DFT results

Mg3ZnSe4 (R-3m); DFT (PBEsol) (remark: without LO-TO splitting); top zone-centre optical mode: 327 cm⁻¹
rock-salt LuSe (Fm-3m); PET-OMat-S (machine-learned potential) (remark: without LO-TO splitting); top zone-centre optical mode: 182 cm⁻¹
GeSe, sheet, biaxial strain ε∥ = -1.5%; DFT (PBE) (remark: without LO-TO splitting); top zone-centre optical mode: 222 cm⁻¹
Cd6S5Te (No. 156); PET-OMat-S (machine-learned potential) (remark: without LO-TO splitting); top zone-centre optical mode: 278 cm⁻¹
Cd2SrAs2 (No. 164), cell parameters taken from SrCd2P2; SevenNet-l3i5 (machine-learned potential) (remark: without LO-TO splitting); top zone-centre optical mode: 168 cm⁻¹
CdI2-type SnSe2, -2% equibiaxial strain in (0001); vdW-DF (remark: without LO-TO splitting); top zone-centre optical mode: 231 cm⁻¹
AlScBi2O6 (No. 146); SevenNet-l3i5 (machine-learned potential) (remark: without LO-TO splitting); top zone-centre optical mode: 671 cm⁻¹
Ru2CoNi (R-3m); MACE-MPA-0 (machine-learned potential) (remark: without LO-TO splitting); top zone-centre optical mode: 199 cm⁻¹
NbTi3O8 (C222); MACE-MPA-0 (machine-learned potential) (remark: without LO-TO splitting); top zone-centre optical mode: 621 cm⁻¹
Ag5Pd5EuK (No. 35); PET-OMat-S (machine-learned potential) (remark: without LO-TO splitting); top zone-centre optical mode: 225 cm⁻¹
TaScO4 (No. 30), -1.6% axial strain in the [001] direction; MACE-MPA-0 (machine-learned potential) (remark: without LO-TO splitting); top zone-centre optical mode: 829 cm⁻¹
Zn6HfSrGe3 (No. 174); PET-OMat-S (machine-learned potential) (remark: without LO-TO splitting); top zone-centre optical mode: 211 cm⁻¹
ordered Ge0.5Si0.5C (No. 187); rev-vdW-DF2 (remark: without LO-TO splitting); top zone-centre optical mode: 913 cm⁻¹
InPd2Sb (No. 51); PET-OMat-S (machine-learned potential) (remark: without LO-TO splitting); top zone-centre optical mode: 158 cm⁻¹
ordered Si0.5Sn0.5 (No. 51), +1.5% (001) biaxial strain, out-of-plane dimension fixed; PET-MAD-S 1.6 (machine-learned potential) (remark: without LO-TO splitting); top zone-centre optical mode: 406 cm⁻¹
InY3Al2N6 (Cm); PET-MAD-S 1.6 (machine-learned potential) (remark: without LO-TO splitting); top zone-centre optical mode: 812 cm⁻¹
AlCoRuTa (No. 99); PET-OMat-S (machine-learned potential) (remark: without LO-TO splitting); top zone-centre optical mode: 358 cm⁻¹
Co3NiGeSi3 (R3); PET-OMat-S (machine-learned potential) (remark: without LO-TO splitting); top zone-centre optical mode: 405 cm⁻¹
InGaO3 (No. 161); DFT (PBEsol) (remark: without LO-TO splitting); top zone-centre optical mode: 632 cm⁻¹
Ag3BS3 (No. 167); SevenNet-0 (machine-learned potential) (remark: doubtful: it relaxed to a cell whose proportions differ from the given one's by over 8%; without LO-TO splitting); top zone-centre optical mode: 719 cm⁻¹
beta-AlCo, +1% equibiaxial strain in (001); DFT (r2SCAN) (remark: without LO-TO splitting); top zone-centre optical mode: 342 cm⁻¹
ordered Nb0.5Ta0.5C (No. 123); DFT (PBEsol) (remark: without LO-TO splitting); top zone-centre optical mode: 617 cm⁻¹
ScGaAl2N4 (P2/m); PET-MAD-S 1.6 (machine-learned potential) (remark: without LO-TO splitting); top zone-centre optical mode: 755 cm⁻¹
LuSi2 (P6/mmm), +1.5% biaxial strain in the (0001) plane; DFT (PBE) (remark: without LO-TO splitting); top zone-centre optical mode: 368 cm⁻¹
AgHV2O6 (No. 146); PET-MAD-S 1.6 (machine-learned potential) (remark: without LO-TO splitting); top zone-centre optical mode: 1244 cm⁻¹
BaSe2 (No. 139); PBE+D3 (remark: without LO-TO splitting); top zone-centre optical mode: 260 cm⁻¹
C15 Laves phase BaPd2 (Fd-3m); DFT (PBE) (remark: without LO-TO splitting); top zone-centre optical mode: 175 cm⁻¹
B2NP (No. 156); DFT (r2SCAN) (remark: without LO-TO splitting); top zone-centre optical mode: 970 cm⁻¹
L12 PdCu3 (Pm-3m); CHGNet 0.3.0 (machine-learned potential) (remark: without LO-TO splitting); top zone-centre optical mode: 191 cm⁻¹
hexagonal La2O2S, +1.5% equibiaxial strain in (0001); DFT (PBE) (remark: without LO-TO splitting); top zone-centre optical mode: 402 cm⁻¹
CdZn4MgS6 (No. 5); MACE-MPA-0 (machine-learned potential) (remark: without LO-TO splitting); top zone-centre optical mode: 331 cm⁻¹
WZ InP, +1% equibiaxial strain in (0001); DFT (PBEsol) (remark: without LO-TO splitting); top zone-centre optical mode: 325 cm⁻¹ [experimental value: unstrained InP (zinc blende, F-43m): highest zone-centre phonon 305 cm⁻¹ (single crystal, 300 K, Raman scattering)]